{"compound": "(001)-oriented rock-salt CdO surface", "system": "18.8 Å film", "method": "r²SCAN+D3(BJ)", "ionization potential [eV]": 5.0}
{"compound": "BiSbSe₃", "space_group": "Cm, #8", "method": "r²SCAN+rVV10", "calculated minimum direct energy gap [eV]": 0.433}
{"compound": "ordered In₀.₅Al₀.₅N", "space_group": "R-3m, #166", "method": "DFT-PBE", "cell volume per atom [Å³/atom]": 11}
{"compound": "Cu₂GaScO₄", "space_group": "P-3m1, #164", "system": "neutral Ga monovacancy, 32-atom cell", "method": "DFT-PBEsol", "average outward breathing displacement of the defect's nearest neighbours [Å]": 0.184, "maximum host-atom displacement Δr_max [Å]": 0.220}
{"compound": "(010)-oriented ordered YGa₀.₅Al₀.₅N₂ surface", "space_group": "Cm, #8", "system": "7.0 Å film", "method": "HSE06@PBE", "electron affinity (EA) [eV]": 1.8}
{"compound": "Tl₃SbS₄", "space_group": "I-43m, #217", "method": "DFT-PBE", "directionally averaged hole effective mass (harmonic mean) [mₑ]": 0.707}
{"compound": "K₃SbS₄", "space_group": "I-43m, #217", "method": "DFT-r2SCAN", "cell volume per atom [Å³/atom]": 29, "measured": "K3SbS4 (Cmc21): volume 29.12 Å³/atom (diffraction)"}
{"compound": "ordered Sn₀.₅GeSi₁.₅N₄", "space_group": "Pm, #6", "system": "neutral N monovacancy (site 8 of 8), 28-atom cell, from the pure elements", "method": "DFT-PBE", "formation enthalpy [eV]": 5.1}